We ran BLYP on Ti₄CP₂ in #189 (remark: doubtful: it includes the strain energy of another functional's geometry) and found that its formation enthalpy is -1.01 eV/atom.
We ran DFT (LDA) on trigonal Te in #152 (remark: without LO-TO splitting) and found that its highest-frequency Γ mode without LO–TO splitting is 124 cm-1. Measurements on Te (P3121) find a highest zone-centre phonon of 141.1 cm⁻¹ (hexagonal (trigonal) tellurium, Raman).
When LiBiO₃ in #15 is calculated with MACE-MPA-0 (machine-learned potential) (remark: without LO-TO splitting), the highest-frequency Γ mode without LO–TO splitting is 574 cm-1.
When TaHfC in #156 is calculated with DFT-PBEsol, the mean atomic volume is 14.6 Å³ per atom.